Formula, Space group, Case, Functional, Remark, Result, experiment
tetragonal ordered Hf0.5Zr0.5O2, P-4m2, -0.75% biaxial strain in the (001) plane, DFT (PBE), -, strain normal to the (001) plane 0.331 %, -
hexagonal SnCd2, P63/mmc, at 6 GPa, DFT (PBEsol), -, density of states within about 0.2 eV of the Fermi level 0.409 states/eV per atom, -
hexagonal BiAuS2, P-6m2, -, PET-OMAD-S (machine-learned potential), -, lowest optical phonon at the zone centre (negative if imaginary) 50.19 cm⁻¹, -
hexagonal Al2Pd2ZrHf, P-62m, -, DFT (PBEsol), -, density of states within about 0.4 eV of the Fermi level 0.493 states/eV per atom, -
YSc3AlN5, I4mm, -, MACE-MPA-0 (machine-learned potential), -, volume 12 Å³ per atom, -
trigonal Sn6CuAg5, P-3m1, -0.5% biaxial strain in the (0001) plane, PBE+D3(BJ), doubtful, energy relative to the unstrained cell 0.526 meV/atom, -
tetragonal Ni3CoFe2Mn2, P4mm, +3% biaxial strain in the (001) plane, MEAM (force field), -, "energy relative to the unstrained cell 13.90 meV/atom; mean in-plane stress, positive in tension 5.778 GPa", -
trigonal Zn4MnS5, P3m1, -1.6% biaxial strain in the (11-20) plane, DFT (PBE), -, strain normal to the (11-20) plane 1.468 %, -
Sr2ZrPbO6, Amm2, -, DFT (PBEsol), -, volume 15 Å³ per atom, -
wurtzite Si0.5Ge0.5, P63mc, +2% uniaxial strain along [1-100], DFT-LDA, without LO-TO splitting, highest zone-center phonon frequency 411 cm⁻¹, "Si0.5Ge0.5 (diamond-type random alloy, Fd-3m): highest zone-centre phonon = 490 cm⁻¹ (film, 300 K, Raman scattering)"
Al6P3As2Sb, P3m1, -, DFT (PBE), -, formation energy -0.5 eV per atom, -
cubic ScN, Fm-3m, -, DFT (PBE), -, bulk modulus 199 GPa, "bulk modulus = 221 GPa (powder, synchrotron XRD in a diamond anvil cell to 53.9 GPa)"
rhombohedral ordered AlAs0.2Sb0.8, R3m, -, DFT (PBEsol), -, volume 28 Å³ per atom, -
YInP2, P4/mmm, -, SevenNet-l3i5 (machine-learned potential), -, volume 22 Å³ per atom, -
monoclinic TiCrCN, Cm, -0.75% biaxial strain in the (001) plane, DFT (PBEsol), -, net magnetic moment 0.0 μB per atom, -
orthorhombic ZnHg2CdTe4, Pmm2, -, SevenNet-0 (machine-learned potential), -, volume 35 Å³ per atom, -
SnSiSe4, C2, -4.5% biaxial strain in the (010) plane, DFT (PBEsol), -, longest distance from Si to its first shell of neighbours 2.300 Å; strain normal to the (010) plane 3.309 %, -
trigonal AlGa5N5Sb, P3m1, -, DFT (PBEsol), -, density of states within about 0.4 eV of the Fermi level 0.114 states/eV per atom, -
rhombohedral ordered Ga0.6In0.4P, R3m, -, DFT-LDA, -, calculated band gap 0.7 eV, "Ga0.6In0.4P (alloy, F-43m): band gap = 1.85 eV (approximate, 30-35 nm film made by In ion implantation into GaP(111) and annealing)"
orthorhombic Li8SiGeO8, Amm2, +1.6% uniaxial strain along [010], DFT (PBEsol), -, volume 9 Å³ per atom, -
hexagonal TaYP2Cl2, P-6m2, -, rev-vdW-DF2, -, calculated band gap 0.0 eV, -
orthorhombic Ga3PAs2, Imm2, -, TPSS, -, hole mass (harmonic mean over directions) 0.132 m_e, -
rhombohedral ZnMgSi2O6, R3, -, MACE-MPA-0 (machine-learned potential), without LO-TO splitting, highest zone-center phonon frequency 750 cm⁻¹, -
B1 KI, -, -, PBE+D3(BJ), -, Poisson's ratio (Hill average) 0.287; longitudinal speed of sound in a polycrystal 2.606 km/s; transverse speed of sound in a polycrystal 1.423 km/s; elastic Debye temperature 135.0 K, "Poisson's ratio = 0.3, longitudinal speed of sound = 2.498 km/s (rock salt, single crystal, 300 K, Hill average of single-crystal constants, ultrasonic pulse), transverse speed of sound = 1.382 km/s (rock salt, single crystal, 295 K, Hill average of single-crystal constants, ultrasonic pulse), Debye temperature = 132 K (rocksalt, calorimetric, low-temperature limit)"
ThCr2Si2-type Co2LaP2, -, -, DFT (PBE), doubtful, lattice constant c 11.18 Å, "a = 3.814, c = 11.041 Å (tetragonal layered ThCr2Si2-type, powder, diffraction)"
monoclinic GaAlSc2N4, Cm, -, DFT-LDA, -, hole mass (harmonic mean over directions) 0.436 m_e, -
orthorhombic SnPbAu4P4, Amm2, -2.25% biaxial strain in the (001) plane, DFT (PBE), -, longest distance from Pb to its first shell of neighbours 3.312 Å; strain normal to the (001) plane 1.301 %, -
cubic HgRbBr3, Pm-3m, -, DFT-LDA, -, lowest optical phonon at the zone centre (negative if imaginary) 21.91 cm⁻¹, -
CsCl-type AuLi, Pm-3m, +3% shear strain between [001] and [110], DFT (PBE), -, density of states within about 0.2 eV of the Fermi level 0.248 states/eV per atom, -
InGaAlSb3, Imm2, +1.5% shear strain between [010] and [100], DFT (PBEsol), -, mean distance to the nearest neighbour 2.692 Å; shortest distance from Ga to its first shell of neighbours 2.666 Å; longest distance from Ga to its first shell of neighbours 2.675 Å, -
tetragonal TiZrPb2O6, P4/mmm, at 2.5 GPa, HSE06 hybrid DFT, -, calculated smallest direct gap 3.324 eV, -
rhombohedral SnGe2Pb2, R3m, -, DFT (PBE), -, density of states within about 0.2 eV of the Fermi level 0.236 states/eV per atom, -